Simulation summary

We ran optB88-vdW on RbPtF<sub>6</sub> in R-3, No. 148 (keeping the KPtF<sub>6</sub> lattice) and found that its calculated band gap is 0.00 eV.
We ran DD-RSH-CAM on antiferrodistortive SrTiO<sub>3</sub> (applied [110]–[001] shear of +1.2%) and found that its calculated band gap is 4.42 eV. When unstrained SrTiO3 (perovskite, I4/mcm) is measured, the band gap is 3.26 eV (single crystal, 3 K, optical absorption).
When CsRbLi<sub>2</sub>I<sub>4</sub> in Imm2, No. 44 is calculated with AM05, the calculated band gap is 3.78 eV.
When ScHfZnCd in P4mm, No. 99 (keeping the ScHfZnIn lattice) is calculated with HISS, the calculated band gap is 0.00 eV.
We ran r2SCAN+D3(BJ) on In<sub>2</sub>GaAl<sub>2</sub>N<sub>5</sub> in I-4m2, No. 119 and found that its calculated band gap is 1.45 eV.
We ran r2SCAN0 on BaPH in R3m, No. 160 and found that its calculated band gap is 2.33 eV.
When V<sub>4</sub>AlMo<sub>3</sub> in Fmmm, No. 69 is calculated with HSE06, the calculated band gap is 0.00 eV.
We ran r2SCAN on MnIn in P6/mmm (+1% uniaxial strain along [11-20]) and found that its calculated band gap is 0.00 eV.